Calculated properties

When W2MoO9 [P4/mmm] is calculated with DFT (PBEsol), the DOS near E_F (about ±0.4 eV) is 0.132 states/eV per atom.
We ran SevenNet-l3i5 (machine-learned potential) on monoclinic SnZn₃S₄ [Pm, No. 6] (remark: doubtful: it includes the strain energy of another functional's geometry) and found that its E_form is -0.57 eV per atom.
When a two-dimensional structure of Ga₄TeSeS₂ (isotropic in-plane strain of +1%) is calculated with PET-MAD-S 1.6 (machine-learned potential), the elastic strain energy is 1.739 meV atom⁻¹ and the average in-plane stress (tensile positive) is 0.891 N/m.
When orthorhombic Hf₂ZrTiO₈ [C222, No. 21] (+4.5% equibiaxial strain in (001)) is calculated with PET-OMat-S+D3(BJ) (machine-learned potential), the elastic strain energy is 30.28 meV atom⁻¹ and the mean in-plane stress σ_∥ (positive = tensile) is 7.963 GPa.
When monoclinic TiO (-3% equibiaxial strain in (001)) is calculated with PBEsol+U (remark: doubtful: the average over energy may be far from the value at the Fermi level itself, and can even change the other way), the DOS near E_F (about ±0.2 eV) is 0.277 states/eV per atom.
We ran DFT (PBE) on a two-dimensional structure of Ti₄S₄Te₃Se (isotropic in-plane strain of +4.8%) and found that its work function φ is 4.80 eV.
When rhombohedral YAl₃O₆ [R3, No. 146] (uniaxial strain ∥ [0001]: +2.4%, transverse dimensions constant) is calculated with GLLB-SC (remark: doubtful), the hole effective mass (harmonic mean over directions) is 2.257 m₀.
We ran DFT (PBEsol) on triclinic SiO₂ [P1, No. 1] (+1% equibiaxial strain in (001)) (remark: doubtful) and found that its hole effective mass (harmonic mean over directions) is 4.777 m₀.
When orthorhombic PdNiGeSi [Pmn2₁, No. 31] is calculated with PET-OMat-S (machine-learned potential), the average volume per atom is 14.4 A^3/atom.
When Al4HfZrC5 [R3m] is calculated with vdW-DF2 (remark: doubtful: it includes the strain energy of another functional's geometry), the E_form is -0.58 eV per atom.
When gamma-CuTi-type TiAg (uniaxial strain ∥ [100]: +1.5%, transverse dimensions constant) is calculated with EAM (force field) (remark: without LO-TO splitting), the ω_max(Γ) is 252 cm-1.
We ran DFT (PBEsol) on rhombohedral Li₂NbBiO₆ [R3, No. 146] (-1.5% biaxial strain in (0001), no Poisson relaxation) and found that its average nearest-neighbor distance is 2.001 angstrom, its minimum first-shell coordination distance d_min of Bi is 2.057 angstrom and its distance from bismuth to the furthest atom in its first coordination sphere is 2.197 angstrom.
We ran rev-vdW-DF2 on trigonal PbGe₂C [P3m1, No. 156] (at 1.5 gigapascals) and found that its volumetric change is -2.127 %.
When orthorhombic BaPbSn₂O₆ [Pmm2, No. 25] is calculated with SevenNet-0 (machine-learned potential), the Hill shear modulus is 72.40 GPa and the VRH-averaged elastic modulus E is 182.2 GPa.
When monoclinic ordered Ga₀.₅Al₀.₅Sb [Cm, No. 8] ([100], [010] shear strain component = +2.25%) is calculated with vdW-DF-cx, the hole effective mass (harmonic mean over directions) is 0.076 m₀.
We ran DFT (PBE) on a sheet of MgSn2O3 and found that its E_form is -1.56 eV per atom.
When Y2SiWO8 [I-4] (+1.5% uniaxial strain along [001], other dimensions held) is calculated with PET-OMat-S (machine-learned potential), the elastic strain energy is 1.736 meV atom⁻¹ and the uniaxial stress σ (positive in tension) is 3.069 GPa.
We ran DFT (PBE) on a two-dimensional structure of Sr₃SnO₄ (remark: doubtful) and found that its E_vac − E_CBM is 2.38 eV.
We ran B3PW91 on zinc-blende AlAs (at 2 gigapascals) and found that its calculated band gap E_g is 2.66 eV. When AlAs (F-43m) at ambient pressure is measured, the band gap is 2.16 eV.
When tetragonal CaBiS₂F [P4/nmm, No. 129] is calculated with PBE+D3(BJ), the lowest optical phonon frequency at Γ (imaginary shown as negative) is 30.77 cm-1.
When K4Na2Mn2O7 [P21/c] is calculated with PBE+U, the E_form is -1.74 eV per atom.
When cubic perovskite CsCaBr3 [Pm-3m] (at 1.5 GPa) is calculated with DFT-LDA, the calculated minimum vertical band gap is 4.483 eV.
When Pd2Au3Ag [C2/m] (+1% biaxial strain in the (001) plane) is calculated with EAM (force field), the average volume per atom is 16.3 A^3/atom.
We ran PBE+U on La2Tl2V3O10 [I4/mmm] and found that its largest on-site spin moment is 1.010 μ_B.